Crystal  Symmetry  Case  Functional  Remark  Result  measured
RbPb2PBr2  P-6m2  -2% biaxial strain in the (0001) plane  GW (G0W0 from PBE)  -  calculated band gap Eg 0.69 eV  -
Mg3ZnO4  Cmmm  -2% biaxial strain in the (001) plane  DFT-PBEsol  -  lowest zone-center optical phonon frequency (negative if imaginary) 163.5 cm-1  -
sphalerite (zinc sulphide)  -  +0.5% biaxial strain in the (111) plane  DFT-PBEsol  -  E_strained − E_unstrained 0.429 meV atom⁻¹; half-trace of the in-plane stress tensor (compression negative) 0.790 GPa  -
HfZrGe2O8  No. 115  -  SevenNet-l3i5 (machine-learned potential)  -  lowest zone-center optical phonon frequency (negative if imaginary) -90.04 cm-1  -
Hf4AlGeC2  P-6m2  on the lattice of Ti4AlGeC2  WC  -  average DOS within approximately ±0.2 eV of the Fermi level 0.341 states/eV per atom  -
AuSn8Sb  No. 21  -0.8% biaxial strain in the (001) plane  PET-OMAD-S (machine-learned potential)  -  E_strained − E_unstrained 0.581 meV atom⁻¹; half-trace of the in-plane stress tensor (compression negative) -0.443 GPa  -
Al2O3  R3m  -0.75% biaxial strain in the (0001) plane  DFT (r2SCAN)  -  strain along the (0001) plane normal 0.357 %  -
Y2Ni3PCl  No. 160  -1% uniaxial strain along [0001]  DFT-PBE  -  mean strain normal to the load axis 0.394 %  -
TbHf3FeZn11  No. 99  -  DFT-PBE  -  E_f -0.12 eV per atom  -
Al4P3As  No. 8  -  DFT-PBEsol  doubtful  electron effective mass 0.31 m₀  -
niningerite (magnesium sulfide)  -  -  DFT-PBE  -  calculated band gap Eg 2.76 eV  -
Zr2Ag  No. 139  +2% uniaxial strain along [100]  DFT-PBE  -  average DOS within approximately ±0.2 eV of the Fermi level 0.597 states/eV per atom; average Fermi velocity 4.029 10⁵ m/s; E_strained − E_unstrained 2.033 meV atom⁻¹; applied uniaxial stress (σ > 0 for tension) 1.714 GPa  -
MgCd2HgTe4  Pm  -  DFT-PBEsol  -  electron effective mass 0.07 m₀  -
Ta2Nb4C3  No. 12  C2/m order with 39% unlike pairs  MACE-MPA-0 (machine-learned potential)  -  E_f -0.56 eV per atom  -
CdZnCl4  -  freestanding sheet, +2% biaxial strain in its plane  PET-MAD-S 1.6 (machine-learned potential)  -  E_strained − E_unstrained 4.822 meV atom⁻¹; average in-plane stress (tensile positive) 0.937 N/m  -
Lu2ScAlO6  No. 87  at 4 GPa  DFT-PBEsol  -  atomic volume 10.6 Å³/atom  -
Ga2Al2SbPAs2  No. 39  -4.5% biaxial strain in the (010) plane, other dimensions held  DFT-PBEsol  -  directional harmonic mean hole mass ⟨1/mh*⟩⁻¹ 0.182 m₀; E_strained − E_unstrained 55.73 meV atom⁻¹; half-trace of the in-plane stress tensor (compression negative) -9.107 GPa  -
IrCoNiAl3  P3m1  -  PET-OMat-S (machine-learned potential)  -  atomic volume 12.6 Å³/atom  -
SnCdSSe  -  freestanding sheet  hybrid DFT (HSE06)  doubtful  calculated min. direct gap 0.886 eV  -
TaWCN  No. 8  +1.5% uniaxial strain along [010]  DFT-PBEsol  -  longest W bond length in the first coordination shell 2.246 Å; mean strain normal to the load axis -0.324 %  -
ScGe2TaO6  Fm-3m  at 4 GPa  PW91  -  calculated min. direct gap 1.693 eV  -
matlockite-type bismuth oxide iodide  -  -  PET-OMat-S+D3(BJ) (machine-learned potential)  -  atomic volume 24.1 Å³/atom  volume 24.16 Å³/atom (diffraction)
SiGe  No. 160  -  DFT-PBEsol  without LO-TO splitting  ω_max(Γ) 462 cm-1  Si0.5Ge0.5 (diamond-type random alloy, Fd-3m): highest zone-centre phonon 490 cm⁻¹ (film, 300 K, Raman scattering)
H2MnFeO4  No. 26  -0.5% uniaxial strain along [010]  DFT (r2SCAN)  -  cell length a 3.053 Å; unit cell dimension b 4.514 Å; lattice constant c 9.764 Å; D_calc 4.364 g cm⁻³; ⟨dNN⟩ 1.394 Å; shortest H nearest-neighbour distance 0.991 Å  -
Hf3GeO8  No. 215  +1% biaxial strain in the (111) plane  DFT-PBE  -  E_strained − E_unstrained 1.910 meV atom⁻¹; half-trace of the in-plane stress tensor (compression negative) 3.029 GPa  -
2H-gallium arsenide  -  -0.75% uniaxial strain along [11-20]  DFT (r2SCAN)  -  calculated min. direct gap 0.947 eV  unstrained GaAs (F-43m): band gap 1.42 eV (300 K, bulk)
Ga4C  No. 215  -  DFT (r2SCAN)  -  atomic volume 15.9 Å³/atom  -
TaAl12  No. 204  -  PET-OMat-S (machine-learned potential)  -  GH 35.07 GPa; isotropic Young's modulus in the Voigt–Reuss–Hill (VRH) scheme 92.24 GPa; single-crystal elastic constant C11 136.4 GPa; single-crystal elastic constant C12 56.47 GPa; single-crystal elastic constant C44 32.15 GPa  -
FeBC  No. 186  +1% biaxial strain in the (11-20) plane  DFT-PBE  -  atomic volume 8.1 Å³/atom  -
Pb3CdS4  No. 47  +2% biaxial strain in the (001) plane, other dimensions held  DFT-PBE  doubtful: the gap is so narrow that the bands may be inverted  directional harmonic mean hole mass ⟨1/mh*⟩⁻¹ 0.134 m₀  -
LaAgTi2O6  No. 123  -  PBEsol+U  doubtful  directional harmonic mean hole mass ⟨1/mh*⟩⁻¹ 1.466 m₀  -
PtTe2 (platinum ditelluride)  -  freestanding sheet, +2.25% uniaxial strain along a shortest lattice vector  DFT-PBEsol  -  E_vac − E_VBM 4.72 eV  -